The (101) face of tetragonal Hf3Zn2 (P4/mmm) (12.7 Å thick layer) was studied in GGA-PBEsol, where its electronic DOS in a window of about ±0.2 eV centered on the Fermi energy equals 0.844 states/eV per atom.
Zn substituting for Ga in Mg2RuGa3 (R-3m) (1 in 12) was studied in r²SCAN, where its electronic DOS in a window of about ±0.4 eV centered on the Fermi energy equals 0.371 states/eV per atom.
The (001) face of cubic Ba2P (Fd-3m) (9.8 Å thick layer) was studied in PBEsol+D3(BJ)-ATM, where its E_vac − EF equals 2.3 eV.
The (101) face of tetragonal gadolinium orthoniobate (14.2 Å thick layer) was studied in HISS, where its magnetic moment equals 1.2 μB/atom.
A neutral Mo-site vacancy (V_Mo) in orthorhombic HfMo2Si8W (Cmmm) (supercell size: 24 atoms, reference: pure elements) was studied in SOGGA (remark: doubtful: it includes the strain energy of another functional's geometry), where its energy of formation equals 4.6 eV.
Ir substituting for Bi in MgBi2O6 (P42/mnm) (1 in 8) was studied in SevenNet-l3i5 (machine-learned potential), where its substitution energy E_sub equals 0.5 eV.
Within r²SCAN, a N atom occupying an O lattice site (N_O) (next to 2 W) in orthorhombic IrO5W (Amm2) (with 5% nitrogen) is found to have an electronic DOS in a window of about ±0.4 eV centered on the Fermi energy of 0.241 states/eV per atom.
The (010) face of monoclinic AlO4W (P21/c) (9.0 Å thick layer) was studied in HSE (remark: doubtful: it includes the strain energy of another functional's geometry), where its γ_surf equals 0.9 J/m2.
MnCo5 (P4/mmm) was studied in HSE, where its calculated bandgap energy equals 0.0 eV.
rhombohedral Ca3N8Nb3Ta (R-3m) was studied in HSE, where its bulk elastic modulus equals 188 GPa.
Within HISS+SOC, a sheet of TeAsI (P21/m) (4 layers) is found to have a calculated bandgap energy of 1.4 eV.
A N atom occupying a C lattice site (N_C) in rhombohedral CHf2Sb (R-3m) (1 out of 7) was studied in HSE, where its substitution energy E_sub equals -0.9 eV.
rhombohedral Co3RuTa2 (R-3m) was studied in vdW-DF-C09, where its magnetic moment equals 0.0 μB/atom.
Within BLYP, monoclinic Fe3NiPt2 (C2/m) is found to have a magnetic moment of 1.6 μB/atom.
The (10-10) surface of Sn2NiF6 (P-3) (5.1 Å film) was studied in HSE03, where its conduction band minimum below the vacuum level equals 3.5 eV.
BaRh2P2 (I4/mmm) was studied in HSE, where its electronic DOS in a window of about ±0.4 eV centered on the Fermi energy equals 0.451 states/eV per atom.
The (100) face of tetragonal B2BaIrRh (I-4m2) (3.9 Å thick layer) was studied in MS-B86bl, where its E_vac − EF equals 4.2 eV.
The (110) face of orthorhombic Ag2GeHgS2Se2 (Fmm2) (14.4 Å thick layer) was studied in GGA-PBEsol, where its conduction band minimum below the vacuum level equals 5.3 eV.
Within PET-OMat-S (machine-learned potential), orthorhombic Al2Au6Cu (Fmmm) is found to have a softest optical mode frequency at q = 0 (negative if unstable) of 40.65 cm⁻¹.
A two-dimensional (2D) nanosheet of monoclinic CoPtSe4 (P2/m) (1L) was studied in r²SCAN+rVV10, where its electronic DOS in a window of about ±0.2 eV centered on the Fermi energy equals 0.629 states/eV per atom.
Within GGA-PBEsol, monoclinic AsClCo2O4 (P21/m) is found to have a maximum spin magnetic moment on a single atom of 2.472 Bohr magnetons.
Neutral Ca on the Sc site (Ca_Sc) in tetragonal AlCaPt2Sc (I-4m2) (45 atoms/cell) was studied in r²SCAN+SOC, where its electronic DOS in a window of about ±0.4 eV centered on the Fermi energy equals 0.490 states/eV per atom.
Within r²SCAN, MoMn2Ga (Fm-3m) (remark: doubtful) is found to have an electronic DOS in a window of about ±0.2 eV centered on the Fermi energy of 0.456 states/eV per atom, an average band velocity magnitude at EF of 3.527 10⁵ m/s, a spin polarisation in the vicinity of the Fermi level of -27.34 % and a maximum spin magnetic moment on a single atom of 3.454 Bohr magnetons.
The (110) face of tetragonal Hf5Pd3 (P4/mmm) (11.4 Å thick layer) was studied in r²SCAN+SOC (remark: doubtful: it includes the strain energy of another functional's geometry), where its γ_surf equals 1.9 J/m2.
Within PET-MAD-S 1.6 (machine-learned potential), YRh2Zn4 (P42/mnm) is found to have a volume of 16 Å³ per atom.
Within HSE, the (100) face of orthorhombic Ge4Mo2Si2W (Fmm2) (9.2 Å thick layer) (remark: doubtful: it includes the strain energy of another functional's geometry) is found to have a γ_surf of 2.2 J/m2.
Within PBEsol+DMFT, Ru substituting for Ag in delafossite AgInO2 (R-3m) (1 in 7) is found to have a highest long-lived on-site d-electron moment in the paramagnetic (PM) phase of 3.023 Bohr magnetons and a largest instantaneous d-shell moment m_inst of 3.148 Bohr magnetons.
Within r²SCAN+rVV10, a Tl atom occupying an In lattice site (Tl_In) in h-yttrium indate (1 out of 6) is found to have a substitution energy E_sub of 2.7 eV.
Within BEEF-vdW, the (11-20) face of rhombohedral S2SeY4 (R-3m) (9.6 Å thick layer) (remark: doubtful: it includes the strain energy of another functional's geometry) is found to have a γ_surf of 1.1 J/m2.
Within rVV10, the neutral Hf self-interstitial (Hf_i) in trigonal Hf2S5TaTe (P3m1) (supercell size: 36 atoms, reference: pure elements) is found to have an energy of formation of -1.1 eV.
Within r²SCAN, chalcostibite copper antimony disulphide is found to have an a of 6.083 Å, a b of 3.792 Å and a unit cell dimension c of 14.56 Å. In the lab, CuSbS2 (Pnma) shows a = 6.021, b = 3.802, c = 14.501 Å (orthorhombic chalcostibite, powder XRD, on the paper's own axes).
Within HSE, a Sn atom occupying an In lattice site (Sn_In) (site 6 of 7) in monoclinic As6GaIn7Sb2 (Pm) (1 out of 14) (remark: doubtful) is found to have a substitution energy E_sub of 1.1 eV.